Simulation summary

## Li6Sc3Si5 (Immm)
PBE results
energy of formation: -0.39 eV per atom

## Li4CoCr3O8 (P2/m)
r²SCAN+U results
volume: 8.5 Å³ per atom

## Hf5Al3 (P6_3/mcm)
r2SCAN results
density: 10.04 g/cm³
energy above competing phases: 49 meV/atom
cohesive energy: 5.66 eV/atom
states at Fermi level: 0.80 per eV per atom

## Ti3CoB2 (Amm2)
PBE results
density: 5.39 g/cm³
energy above competing phases: 41 meV/atom
cohesive energy: 6.21 eV/atom
states at Fermi level: 0.79 per eV per atom

## Hg2PtI6 (P-1)
HSE06 results
computed least direct gap: 2.37 eV

## cubic antiperovskite Ba3BiN
r²SCAN+rVV10 results
energy of formation: -1.02 eV per atom

## LiBO2 (P21/c)
PBE results
density: 2.09 g/cm³
energy above competing phases: -10 meV/atom
cohesive energy: 5.91 eV/atom
measured: density 2.18 g/cm³

## Ba2GaUO6 (Fm-3m)
r²SCAN+U results
density: 7.80 g/cm³

## mullite-type Bi2Fe4O9
r²SCAN+rVV10 results
volume: 13.3 Å³ per atom
measured: volume 13.43 Å³/atom (diffraction)

## scheelite LuCrO4
r2SCAN results
volume: 11.2 Å³ per atom
measured: LuCrO4 (I41/amd): volume 12.76 Å³/atom (diffraction)

## (C2H4O)(Br2) (Cmcm)
r²SCAN+D4 results
energy above competing phases: 370 meV/atom

## KRh2GeP (Pnma)
r²SCAN+rVV10 results
energy of formation: -0.68 eV per atom

## MnNiP2 (P2_1/m)
r²SCAN+rVV10 results
net moment: 0.00 μB per atom

## NiGe(OH)6 (R3)
r²SCAN+U+rVV10 results
volume: 7.2 Å³ per atom

## CsK2Ag3P2 (R-3m)
r²SCAN+rVV10 results
computed band gap: 1.23 eV

## La9Mg5Al2 (P4/mmm)
r2SCAN results
largest atomic moment: 0.50 μB
magnetisation: 0.00 T
size of the spin polarisation at Fermi level: 0.0 %
lead of parallel spins over the best other order: -18.5 meV per magnetic atom